Simulation summary

crystal, symmetry, system, method, remark, bulk modulus K [GPa], expt.
NiCu2AuSn2, I4mm, -, PET-OMat-S (machine-learned potential), -, 101, -
MgZnHfSiO6, R3, -, MACE-MPA-0 (machine-learned potential), -, 147, -
MnRh2Lu, Fm-3m, -, DFT (PBEsol), -, 159, -
ZrGeO4, I-4m2, -, PET-OMAD-S (machine-learned potential), -, 178, ZrGeO4 (I41/a): bulk modulus 238 GPa (high-pressure angle-dispersive powder X-ray diffraction)
In2GaAlAs4, Pmm2, -, r2SCAN+D3(BJ), -, 68, -
Zr3Ge3N8, R3, -, SevenNet-l3i5 (machine-learned potential), doubtful: it relaxed to a cell whose proportions differ from the given one's by over 8%, 120, -
Nb, -, -, DFT (PBE), -, 170, bulk modulus 169 GPa (bcc)
Al4TeSe2S, R3m, -, DFT-LDA, -, 33, -
Na2PNO6, Pm, -, SevenNet-0 (machine-learned potential), -, 15, -
B2 NiSi, Pm-3m, -, BLYP, -, 158, "NiSi (Pnma): bulk modulus 165 GPa (powder, 300 K, synchrotron X-ray diffraction in a diamond anvil cell)"
Si, -, -, r2SCAN+rVV10, -, 99, "bulk modulus 98 GPa (cubic diamond, 298 K)"
NaAgF2, P4/mmm, -, PET-MAD-S 1.6 (machine-learned potential), -, 60, -
ordered ZnSe0.75Te0.25, P3m1, -, SevenNet-l3i5 (machine-learned potential), -, 52, -
Ir, -, -, DFT (PBE), doubtful, 349, "bulk modulus 370 GPa (polycrystal, 298 K)"
In2RuFeO6, R3, -, MACE-MPA-0 (machine-learned potential), -, 143, -
Sc2InN3, I4/mmm, -, SevenNet-l3i5 (machine-learned potential), -, 185, -
HfWNb2O8, Pmmm, -, MACE-MPA-0 (machine-learned potential), doubtful: it relaxed to a cell whose proportions differ from the given one's by over 8%, 190, -
CsKTe, F-43m, on the lattice of CsKSe, DFT (PBEsol), -, 26, -
ordered Mg0.8Cd0.2O, Immm, -, SevenNet-l3i5+D3(BJ) (machine-learned potential), -, 155, -
CaZnO2, P-4m2, -, DFT (PBE), -, 95, -
LaTaO2Se2, R-3m, -, SevenNet-l3i5 (machine-learned potential), -, 114, -
SrZrAl8, C2/m, -, PET-OMat-S (machine-learned potential), -, 64, -
zinc-blende CdSe, F-43m, -, LAK, -, 40, "CdSe (wurtzite, P63mc): bulk modulus 53 GPa"
WMo3N4, P2/m, -, DFT (PBEsol), -, 390, -